Computed values

At the r2SCAN+rVV10 level, C17H10ClF4N3 in P-1 shows a cell volume per atom of 10.3 Å³ per atom. At the DFT (r2SCAN) level, triclinic K2B12F12·4H2O in No. 2 shows a cell volume per atom of 11.0 Å³ per atom. In experiments on it, the volume is 11.16 Å³/atom (110 K, diffraction). At the r2SCAN+rVV10 level, orthorhombic C10H6F3N in No. 19 shows a cell volume per atom of 10.0 Å³ per atom. At the DFT (r2SCAN) level, rhombohedral TaNb3(PO4)6 in No. 146 shows a cell volume per atom of 14.4 Å³ per atom. According to DFT (r2SCAN), orthorhombic Hf2GaAl5 intermetallic in No. 55 has a cell volume per atom of 16.7 Å³ per atom. According to r2SCAN+rVV10, monoclinic Er2ScIn3Te6 (erbium scandium indium telluride) in No. 12 has a cell volume per atom of 31.8 Å³ per atom. At the DFT (r2SCAN) level, BaPt2In9 in P6/mmm shows a cell volume per atom of 25.8 Å³ per atom. At the DFT (r2SCAN) level, hexagonal Mg4Pd2InGa intermetallic in No. 187 shows a cell volume per atom of 18.9 Å³ per atom.